At the DFT (PBEsol) level, C_N (site 6 of 6) in In₃Ga₂AlN₆ (space group Cm) (with 5.56% carbon) shows a unit-cell edge length a of 12.28 angstrom, a lattice parameter b of 3.346 angstrom, a c of 8.010 angstrom, a mean distance between the dopant and its 4 nearest neighbours of 2.070 angstrom and a relative change in mean atomic volume of 0.528 %.
At the DFT (PBEsol) level, Ta_Nb in A15 triniobium aluminide (space group Pm-3n) (on 1 of 24 sublattice sites) shows a unit-cell edge length a of 5.141 angstrom, a mean distance between the dopant and its 14 nearest neighbours of 2.979 angstrom and a relative change in mean atomic volume of 0.054 %.
At the DFT (PBE) level, CdCo₂O₄ (cadmium cobaltite) (space group Fd-3m) shows a unit-cell edge length a of 8.438 angstrom, a mass per unit volume of 6.507 g cm⁻³, an average nearest-neighbor distance of 1.973 angstrom and a mean bond length at the Cd site for 4-fold coordination of 2.143 angstrom.
According to DFT (PBEsol), Mg_Al (next to 3 As and 1 P) in Ga₃Al₃P₂As₄ (space group P3m1) (with 16.7% magnesium) has a unit-cell edge length a of 3.936 angstrom, a c of 19.82 angstrom, a mean distance between the dopant and its 4 nearest neighbours of 2.590 angstrom and a relative change in mean atomic volume of 1.044 %.
At the DFT (PBE) level, wurtzite indium antimonide (space group P6₃mc) shows a unit-cell edge length a of 4.681 angstrom and a c of 7.699 angstrom. Measurements on InSb (P63mc) find a = 4.571, c = 7.522 Å (nanostructure, X-ray diffraction).
According to rVV10, alpha-tin selenide has a unit-cell edge length a of 11.91 angstrom, a lattice parameter b of 4.257 angstrom, a c of 4.548 angstrom, a mass per unit volume of 5.694 g cm⁻³, an average nearest-neighbor distance of 2.812 angstrom and an average spacing between neighboring layers of 5.955 angstrom. In the lab, it shows a = 11.502, b = 4.153, c = 4.443 Å (alpha-SnSe, GeS type, orthorhombic Pnma, Pnma setting, powder x-ray diffraction, on the paper's own axes) and a density of 6.18 g/cm³ (theoretical (fully dense) density).
According to r2SCAN meta-GGA, Ge_Si (next to 4 Co) in Co₂NiSi₆ (space group P-3m1) (on 1 of 24 sublattice sites) has a unit-cell edge length a of 3.766 angstrom, a c of 9.282 angstrom, a mean distance between the dopant and its 4 nearest neighbours of 2.348 angstrom and a relative change in mean atomic volume of 0.624 %.
At the DFT (PBEsol) level, Sb_P (site 8 of 8) in In₃Al₅P₈ (space group Cm) (on 1 of 16 sublattice sites) shows a unit-cell edge length a of 26.22 angstrom, a lattice parameter b of 4.005 angstrom, a c of 6.931 angstrom, a mean distance between the dopant and its 4 nearest neighbours of 2.614 angstrom and a relative change in mean atomic volume of 2.284 %.
At the rVV10 level, ScGe₂SbTe₅ (space group P3m1) shows a unit-cell edge length a of 4.285 angstrom and a c of 17.28 angstrom.
At the PBE+D3(BJ) level, TaW₂MoS₈ (space group P-6m2) shows a unit-cell edge length a of 3.189 angstrom and a c of 24.11 angstrom.
According to rev-vdW-DF2, ClF3 (space group Cmc21) has a unit-cell edge length a of 5.264 angstrom, a lattice parameter b of 7.195 angstrom, a c of 6.180 angstrom, a mass per unit volume of 2.623 g cm⁻³, an average nearest-neighbor distance of 1.714 angstrom and a mean bond length at the Cl site for 2-fold coordination of 1.682 angstrom. Experimentally, ClF3 (solid, Pnma) has a density of 2.53 g/cm³ (153 K).
At the DFT (PBEsol) level, Si₃C (space group R3m) shows a unit-cell edge length a of 3.292 angstrom and a c of 18.05 angstrom.
At the r2SCAN meta-GGA level, chlorargyrite (silver chloride) shows a unit-cell edge length a of 5.541 angstrom, a mass per unit volume of 5.596 g cm⁻³, an average nearest-neighbor distance of 2.770 angstrom and a separation of the closest pair of atoms of 2.770 angstrom. As measured, AgCl (Fm-3m) has a = 5.55 Å (298 K) and a density of 5.6 g/cm³ (cerargyrite).
According to DFT (PBEsol), Zn₂STe (space group P3m1) has a unit-cell edge length a of 4.049 angstrom and a c of 13.23 angstrom.
According to r2SCAN meta-GGA, Ag_Zn in CdZnSeTe (space group R3m) (on 1 of 7 sublattice sites) has a unit-cell edge length a of 4.331 angstrom, a c of 21.33 angstrom, a mean distance between the dopant and its 4 nearest neighbours of 2.708 angstrom and a relative change in mean atomic volume of 0.649 %.
At the r2SCAN meta-GGA level, delta-MoN (space group P63mc) shows a unit-cell edge length a of 5.734 angstrom and a c of 5.642 angstrom. In experiments on it, a = 5.725, c = 5.608 Å (hexagonal, superstructure cell with doubled axes).
According to DFT (PBEsol), a slab cut parallel to the (010) plane of Si₂N₂O (disilicon dinitride oxide) (≈8-Å-thick layer) has a unit-cell edge length a of 4.865 angstrom, a lattice parameter b of 8.921 angstrom, an average nearest-neighbor distance of 1.648 angstrom and a vertical height h between the lowest and highest atoms of 6.962 angstrom.
At the DFT (PBE) level, Pb_Cu (site 1 of 2) in Cu₂InGaS₄ (space group I-4) (on 1 of 8 sublattice sites) shows a unit-cell edge length a of 5.602 angstrom, a c of 11.11 angstrom, a mean distance between the dopant and its 4 nearest neighbours of 2.788 angstrom and a relative change in mean atomic volume of 5.602 %.
According to DFT (PBE), 4H-silicon carbide (biaxially strained by -1.5% in the (0001) plane) has a unit-cell edge length a of 3.047 angstrom and a c of 10.18 angstrom. Experimentally, unstrained SiC (4H, P63mc) has a = 3.073, c = 10.05 Å.
At the PBE+D3(BJ) level, Cl_S (next to 3 Mo) in TaMoS₄ (space group P-6m2) (with 6.25% chlorine) shows a unit-cell edge length a of 3.228 angstrom, a c of 11.89 angstrom, a mean distance between the dopant and its 3 nearest neighbours of 2.481 angstrom and a relative change in mean atomic volume of -0.869 %.
According to r2SCAN meta-GGA, Cu_Fe (site 3 of 3) in Fe₇Ru (space group P-6m2) (on 1 of 21 sublattice sites) has a unit-cell edge length a of 5.122 angstrom, a c of 4.407 angstrom and a mean distance between the dopant and its 12 nearest neighbours of 2.609 angstrom.
At the r2SCAN meta-GGA level, beta-lithium aluminide shows a unit-cell edge length a of 6.329 angstrom. In experiments on it, a = 6.36 Å.
According to DFT (PBEsol), Fe_Sn (site 1 of 2) in Ba₂SrSn₃O₉ (space group P4/mmm) (on 1 of 6 sublattice sites) has a unit-cell edge length a of 4.078 angstrom, a c of 12.18 angstrom, a mean distance between the dopant and its 6 nearest neighbours of 1.957 angstrom and a relative change in mean atomic volume of -2.375 %.
At the DFT (PBEsol) level, Ge_Al in GaAlPSb (space group R3m) (on 1 of 7 sublattice sites) shows a unit-cell edge length a of 4.123 angstrom, a c of 20.11 angstrom, a mean distance between the dopant and its 4 nearest neighbours of 2.539 angstrom and a relative change in mean atomic volume of 0.473 %.